formula  space group  system  method  result  measured
CoCu2I4  I-42m  -  r²SCAN+U+rVV10  volume 30.1 Å³/atom  -
PbTl4Se4  P2_1/c  -  r²SCAN+rVV10  volume 30.6 Å³/atom  -
LiFeI4  P-42c  -  HSE  computed least direct gap 2.30 eV  -
Lu2ZrS4  Cmmm  -  r²SCAN  density 6.30 g/cm³; cohesive energy 5.85 eV/atom; states at Fermi level 0.422 per eV per atom  -
CrMnF5  C2/c  -  r²SCAN+U  density 3.71 g/cm³; energy above competing phases 15 meV/atom  CrMnF5 (orthorhombic): density 3.73 g/cm³ (X-ray density)
Al6Ni3Si  R-3m  -  r²SCAN  net magnetic moment 0.00 μB/atom  -
Bi4Mg3Ba3  I-43d  -  HSE  computed least direct gap 0.80 eV  -
SrTlF3  P4/nmm  -  an optimally tuned hybrid with spin-orbit coupling  computed band gap 5.75 eV  -
Fe2Sc3Si3  Cmcm  double counting: fixed, kelvin: 600  PBEsol+DMFT at 600 K with a fixed double counting  magnetic ions' share of the states at the poorer edge of the gap by DMFT, taken as 0 if there is no gap or a wide band sets it 0.0 %  -
Mn2LiTeO6  Pc  -  GGA-PBE  volume 11.5 Å³/atom  -
lithium perchlorate (LiClO4)  Pmn2_1  -  r²SCAN+rVV10  computed excess of a free layer's least direct gap over its band gap 0.00 eV; depth of a free layer's highest filled level below the vacuum's 8.32 eV; step in the vacuum level across a free layer 0.00 eV; computed excess of a free layer's band gap over the crystal's 0.20 eV; net moment of a free layer 0 μB per nm²  -
Ga2Pt3La  P6/mmm  -  r²SCAN  volume 18.3 Å³/atom  -
Mn2TlOF5  I222  -  r²SCAN+U  net magnetic moment 0.00 μB/atom  -
Mn2F5  C2/m  -  r²SCAN+U  density 3.64 g/cm³; energy above competing phases 41 meV/atom  Mn2F5 (phase not stated): density 3.93 g/cm³ (powder, X-ray density from the cell, X-ray diffraction)
CdAu2O2  C2/c  -  r²SCAN  formation energy -0.41 eV/atom  -
SnEu2PbTe4  P4/mmm  -  r²SCAN+rVV10  net magnetic moment 0.00 μB/atom  -
AgCsF3  I4/mcm  -  a test of r²SCAN's magnetic order (no splitting calculated)  mean altermagnetic splitting in HSE06 0.000 eV  -
ZnAl2Se2S2  C2  -  HSE  formation energy -1.07 eV/atom  -
AlScBeS4  P2_1/c  -  r²SCANh  net magnetic moment 0.00 μB/atom  -
Li2ZnSiO4  I-42m  no spin  r²SCAN+U  volume 10.0 Å³/atom  -
WCoI5  Cmme  -  r²SCAN+U+rVV10  density 5.38 g/cm³; energy above competing phases 33 meV/atom  -
Ir4ScCaB4  F222  -  r²SCAN  bulk modulus 197 GPa  -
TiAg2Cs2S4  P4_2/mcm  -  r²SCAN+rVV10  volume 27.2 Å³/atom  volume 27.35 Å³/atom (153 K, diffraction)
UIr2Si2  P4/nmm  -  r²SCAN  largest atomic moment 2.17 μB; magnetisation 0.00 T; size of the spin polarisation at Fermi level 0.0 %; lead of parallel spins over the best other order -39 meV per magnetic atom  ordered moment 0.1 μB (for U, neutron diffraction)
NaMnInS3  R3m  -  r²SCAN  largest atomic moment 4.12 μB; magnetisation 0.00 T; lead of parallel spins over the best other order -128 meV per magnetic atom  -
TlInI2  R-3m  -  r²SCAN+rVV10  density 5.74 g/cm³; energy above competing phases 42 meV/atom; cohesive energy 2.56 eV/atom  -
Fe4MnO8  C2/m  -  r²SCAN+U  density 4.79 g/cm³; energy above competing phases 88 meV/atom  -
Li6KAsSe2  R-3m  -  HSE  computed band gap 2.55 eV  -
MnKAsO4  R-3  -  r²SCAN  net magnetic moment 0.00 μB/atom  -
Sn3Cs4I2Br10  C2/m  -  r²SCAN+rVV10  volume 38.2 Å³/atom  -
RbBrCl  I4/mmm  -  r²SCAN+rVV10  density 3.15 g/cm³; energy above competing phases 8 meV/atom; cohesive energy 2.74 eV/atom  -
BAsO3  R3c  -  r²SCAN+rVV10  volume 12.9 Å³/atom  -